Computed values

According to rVV10, trigonal HfW2O8 (hafnium tungstate) (space group P-3m1) (remark: doubtful: it relaxed to a cell whose proportions differ from the given one's by over 8%) has a softest optical mode frequency at q = 0 (negative if unstable) of 27.52 cm^-1. According to DFT (LDA), FeCo4Mn (space group P6/mmm) (+1.2% uniaxial strain along [0001]) (remark: doubtful) has a magnetic moment per atom of 0.58 Bohr magnetons per atom. At the DFT (r2SCAN) level, orthorhombic Hf3Zr2TiAu3Cu3 (space group Cmm2) shows a theoretical density of 12.01 g/cm3, a mean NN distance of 2.762 Å, a unit-cell parameter a of 4.763 Å, a lattice parameter b of 14.29 Å, a unit cell dimension c of 6.285 Å and an average distance between Ti and its 14 nearest neighbours of 3.075 Å. At the HSE12 level, tetragonal CaZrIr2 (space group P4/mmm) shows a calculated E_gap of 0.00 eV. According to PET-OMat-S (machine-learned potential), zinc-blende cadmium selenide (space group F-43m) ((110)-plane biaxial strain: -3%) (remark: without LO-TO splitting) has a highest phonon wavenumber at q = 0 (without LO–TO splitting) of 166 cm^-1. As measured, unstrained CdSe (zincblende, F-43m) has a zone-centre TO phonon of 169 cm⁻¹ (300 K). According to PET-MAD-S 1.6 (machine-learned potential), orthorhombic Rb2PdS2 (space group Immm) (ε_[100] = -0.5%, uniaxial) has a cell volume per atom of 26.2 Å3/atom. At the DFT (r2SCAN) level, Ti2S (space group P-3m1) shows a theoretical density of 4.375 g/cm3, a mean NN distance of 2.424 Å, a unit-cell parameter a of 3.285 Å, a unit cell dimension c of 5.189 Å and a mean bond length between the Ti site and its 3 nearest neighbours of 2.424 Å. When Ti2S (Pnnm) is measured, the density is 4.6 g/cm³. According to DFT (r2SCAN), trigonal BaSrZn2SiGa (space group P3m1) has a theoretical density of 4.785 g/cm3, a mean NN distance of 2.807 Å, a unit-cell parameter a of 4.332 Å, a unit cell dimension c of 9.686 Å and a mean bond length between the Ga site and its 3 nearest neighbours of 2.501 Å. At the r2SCAN50 level, trigonal SiP (silicon phosphide) (space group P-3m1) ((0001)-plane biaxial strain: -1%) shows a calculated direct gap E_g,dir of 5.060 eV. Experimentally, unstrained SiP (Cmc21) has a band gap of 1.71 eV. According to vdW-DF-cx, orthorhombic SrNi2Si (space group Pmmn) (remark: doubtful: it includes the strain energy of another functional's geometry) has an enthalpy of formation of -0.51 eV/atom. According to DFT (LDA), cubic PdIn (space group Pm-3m) ((111)-plane biaxial strain: -2%) has a calculated E_gap of 0.00 eV. When unstrained PdIn (B2, Pm-3m) is measured, the band gap is 0 eV (a metal, no gap). At the hybrid DFT (HSE06) level, monoclinic Cu2HgIn2Se5 (space group Cm) shows a calculated E_gap of 0.40 eV.